Calculated properties

We ran hybrid DFT (HSE06) on AgGeBr3 in #161 and found that its theoretical energy gap is 2.66 eV.

We ran hybrid DFT (HSE06) on ordered Mg0.8Zn0.2Te in #82 and found that its theoretical energy gap is 3.10 eV.

We ran G0W0 with spin-orbit coupling on Ga3BO6 in #62 and found that its theoretical energy gap is 5.75 eV.

When Ca4C3H4 in #12 is calculated with DD-r2SCANH, the theoretical energy gap is 2.43 eV.

When PbSi3O8 in #71 is calculated with PBE0, the theoretical energy gap is 4.85 eV.

When Cs3BaF5 in R3m is calculated with DFT (r2SCAN), the theoretical energy gap is 5.98 eV.

We ran r2SCAN+D4 on La2GeBr2 in P-3m1 and found that its theoretical energy gap is 0.61 eV.

We ran HSE06+D3 on Y2CH2 in P-3m1 and found that its theoretical energy gap is 0.00 eV.

We ran DFT (r2SCAN) on OsO2Cl in #63 and found that its theoretical energy gap is 0.00 eV.

When La3ScSb2 in P-4m2 is calculated with DFT (r2SCAN), the theoretical energy gap is 0.00 eV.

We ran hybrid DFT (HSE06) on SrCdO2 in #141 and found that its theoretical energy gap is 2.71 eV.

We ran hybrid DFT (HSE06) on Ca3SnGe2Te6 in #6 and found that its theoretical energy gap is 1.07 eV.

We ran DFT (r2SCAN) on Ca2CdIn in Fm-3m and found that its theoretical energy gap is 0.00 eV.

We ran DD-r2SCANH on K2MgH4 in I4/mmm and found that its theoretical energy gap is 6.10 eV.

We ran r2SCAN+rVV10 on LiInTeI2 in #59 and found that its theoretical energy gap is 0.63 eV.

We ran hybrid DFT (HSE06) on BaGa2GeSe6 in #1 and found that its theoretical energy gap is 2.86 eV. As measured, BaGa2GeSe6 (alloy, R3) has a band gap of 2.22 eV.